a tetragonal HfTi₃N₄(110) slab (P4/mmm) (film 10.9 angstroms in thickness) was studied in GGA-PBE, where its mean distance to the nearest neighbour equals 2.086 Å, its distance between the film's outermost nuclei equals 8.910 Å and its shortest distance between two atoms equals 2.024 Å.
Within GGA-PBEsol, tetragonal AlCu (P4/mmm) is found to have a density of states within about 0.4 eV of the Fermi level of 0.291 states/eV per atom.
Within rev-vdW-DF2, a freestanding sheet of tetragonal Sn₃GeO₄ (I4mm) (2L) is found to have a mean electron effective mass of 0.44 electron masses.
Within GGA-PBEsol, Bi substituting for Ge in Si2CGe (P3m1) (1 in 9) is found to have a substitution energy of 2.42 eV.
Within GGA-PBEsol, the (110) surface of L10 PdPt (P4/mmm) (13.6 Å film) is found to have a density of states within about 0.2 eV of the Fermi level of 1.852 states/eV per atom.
monoclinic SnSi₄GeC₄ (Cm) was studied in DFT-LDA (remark: doubtful: it includes the strain energy of another functional's geometry), where its formation energy equals 0.20 eV per atom.
triclinic ZrHfTi₂O₈ (P1̄) was studied in GGA-PBE, where its formation energy equals -3.24 eV per atom.
The Cd_Ga defect (next to 1 Ga and 3 Se) in trigonal In₂Ga₂SSe₃ (P3m1) (25% Cd-doped) was studied in HSE, where its calculated widest gap near the Fermi level equals 0.691 eV and its calculated gap between filled and empty levels equals 0.000 eV.
InGaN2 (R3m) was studied in GGA-PBEsol (remark: doubtful: the gap is so narrow that the bands may be crossed or inverted), where its calculated band gap equals 0.08 eV. Experiment gives In0.5Ga0.5N (alloy, wurtzite, P63mc) a band gap of 1.75 eV (film, 295 K, optical absorption).
A neutral Bi-on-Sb antisite in a sheet of BiSbTe3 (20-atom cell) was studied in SCAN, where its electron affinity equals 4.46 eV.
The neutral Va_Y defect in monoclinic Sc₄YN₅ (C2/m) (50-atom cell, μi = μi(pure element)) was studied in GGA-PBE, where its formation energy equals 8.18 eV.
Pd12InPb3 (Im-3m) was studied in MACE-MPA-0 (machine-learned potential), where its bulk modulus equals 133 GPa.